Calculated properties

KLi2PS4 (I-42m)
functional: r²SCAN
remark: without LO-TO splitting
highest zone-center phonon frequency: 540 cm⁻¹

K2S3Te (Cc)
functional: r²SCAN
remark: without LO-TO splitting
highest zone-center phonon frequency: 365 cm⁻¹
measured: K2S3Te (P21/c): highest zone-centre phonon 371 cm⁻¹ (far-infrared spectroscopy)